orthorhombic HfZn4 (space group Imma); r2SCAN meta-GGA; bulk modulus B 107 GPa
B2 TiZn; r2SCAN meta-GGA; net magnetic moment μ 0.0 μB per atom
cubic O3SrTi (space group Pm-3m); r2SCAN meta-GGA; atomic volume 12 Å³ per atom; vs experiment: volume = 11.91 Å³/atom (diffraction)
trigonal Co3Ga2Zr (space group P-3m1); r2SCAN meta-GGA; density 8.52 g cm⁻³; formation energy with respect to competing phases 36 meV atom⁻¹; cohesive energy per atom 4.58 eV/atom; electronic density of states at the Fermi level N(EF) 0.28 per eV per atom
(01-11)-oriented trigonal Lu2O2Se surface (space group P-3m1); r2SCAN meta-GGA; surface energy σ 0.7 J m⁻²
triclinic Br24Cl12Cs12Pb11Si (space group P1); r2SCAN meta-GGA; atomic volume 38 Å³ per atom
monoclinic Mg5Pt3 (space group C2/m); r2SCAN meta-GGA; surface energy for the energetically favored orientation and termination 0.77 J m⁻²; work function ϕ of the energetically favoured termination of the easiest-to-form crystal face 3.33 eV
rhombohedral ordered Ba0.5Sr0.5O (space group R-3m); HSE06 hybrid DFT; HSE06 Fermi surface complexity factor for electrons 3.5; me* (HSE06, lightest direction) 0.50 m_0; me* (HSE06, heaviest direction) 0.55 m_0; assured electron Fermi-surface complexity factor Nv*K* at the HSE06 level 3.5; assured conduction-band density of states effective mass at the HSE06 level 1.20 m_0; min[E_CB2(k) − E_CB1(k)] for k near the CBM (HSE06, up to 5 eV) 3.32 eV
rhombohedral Li2NiO8Sn3 (space group R-3m); r2SCAN+U; net magnetic moment μ 0.0 μB per atom
Cr2F5 (space group C2/c), (101) surface; r2SCAN+rVV10 (remark: about 0.3 eV more on a face of like energy; a learned potential puts a cut that couldn't be used 0.12 J/m² lower); semilocal EA 4.38 eV; semilocal ionization energy 5.13 eV
3R-MoSe2 (space group R3m), Sb on Se's site; the study of a defect (r2SCAN+rVV10, against HSE06's band edges); formation energy of the defect with the Fermi level at mid-gap, under growth conditions that favour it 0.55 eV
tetragonal AlY2Zn7 (space group P4mm); r2SCAN meta-GGA; calculated band-gap energy 0.0 eV